BeCdZn2Te4 [R3m, No. 160] by HSE -> computed direct band gap 2.027 eV
Cd5PbSSe5 [R3] by r2SCAN0 -> computed direct band gap 2.781 eV
Ga2SeS [Pmn21, No. 31] by HSE -> computed direct band gap 2.573 eV
GaBP2 [R3m], +3% biaxial strain in the (0001) plane by r2SCAN50 -> computed direct band gap 4.034 eV
zinc-blende BAs, under biaxial strain of -1% in the (110) plane by GGA-PBEsol -> computed direct band gap 3.135 eV [measured: unstrained BAs (zinc blende, F-43m): smallest direct gap 4.12 eV (300 K, spectroscopic ellipsometry)]
YBiO2S [P3m1, No. 156] by LC-ωPBE -> computed direct band gap 8.307 eV
alpha-AgAlO2 by evGW0@PBEsol -> computed direct band gap 3.707 eV
wurtzite BeO [P63mc, No. 186], under biaxial strain of -2% in the (10-10) plane by DD-RSH-CAM -> computed direct band gap 12.26 eV [measured: unstrained BeO (wurtzite, P63mc): band gap 10.6 eV]
RbY2InS4 [P-6m2, No. 187], under biaxial strain of -2% in the (11-20) plane by GGA-PBEsol -> computed direct band gap 1.886 eV
Mg2Zn3S4Te [R3m, No. 160], (0001) in-plane biaxial strain of +1.5%, no out-of-plane cell relaxation by mBEEF -> computed direct band gap 0.972 eV
NaBeAs [P-6m2, No. 187] by MN12-SX -> computed direct band gap 2.028 eV
Zn6TiO8 [Fm-3m, No. 225] by r²SCAN -> computed direct band gap 2.123 eV
Cs5K3S2Se2 [Cm, No. 8], uniaxial ε_[100] = +2.4%, ε⊥ = 0 by DD-RSH-CAM -> computed direct band gap 4.025 eV
KGeNO [Pmmn] by LDA -> computed direct band gap 1.532 eV
CsK2Sb [Fm-3m] by r²SCAN -> computed direct band gap 1.574 eV [measured: band gap 1.0 eV (cubic, AlCu2Mn type, p-type)]
RbNa2H3 [Immm, No. 71] by GGA-PBEsol -> computed direct band gap 2.976 eV
C2BrNO [P-1, No. 2] by rVV10 -> computed direct band gap 2.607 eV
half-Heusler NbRhSn, [111] axis strained uniaxially by -0.75% by OFR2 -> computed direct band gap 1.003 eV
CdTiWO6 [P312, No. 149] by evGW0@PBEsol -> computed direct band gap 4.604 eV
Cu2CdSiSe2Te2 [Fmm2, No. 42] by LDA -> computed direct band gap 0.188 eV
Mg2NF [I41/amd], at 10 GPa by vdW-DF-C09 -> computed direct band gap 2.387 eV
N [Cmcm, No. 63], [010] axis strained uniaxially by -1.5% by vdW-DF-cx -> computed direct band gap 6.549 eV [measured: N2 (Pa-3): optical gap 8.5 eV (film, 6 K, VUV absorption)]
Li3NbO4 [I4/mmm, No. 139], at 3 GPa by evGW0@PBEsol -> computed direct band gap 3.222 eV
Zn2In3AlO8 [R-3m, No. 166] by PBE0 -> computed direct band gap 4.040 eV